First-principles data

We ran GGA-PBE on CuAu-ordered InGaP2 (P-4m2, No. 115) and found that its calculated smallest direct gap is 0.689 eV. When InGaP2 (alloy, F-43m) is measured, the band gap is 1.9 eV (295 K).